Computed values

Compound & Symmetry & Theory & Result & lab value \\
\hline
thallium lanthanum sulfide (TlLaS2) & R-3m, no. 166 & HSEsol & volume per atom 28 Å^3/atom & - \\
calcium manganese oxide (Ca4Mn3O9) & Cm, no. 8 & DFT (r2SCAN) & heat of formation -2.7 eV atom⁻¹ & - \\
KSi (potassium monosilicide) & P-43n, no. 218 & DD-r2SCANH & calculated bandgap energy 2.3 eV & - \\
potassium gold selenide (KAuSe2) & P4/mbm, no. 127 & DFT (r2SCAN) & volume per atom 28 Å^3/atom & volume = 27.16 Å³/atom (diffraction) \\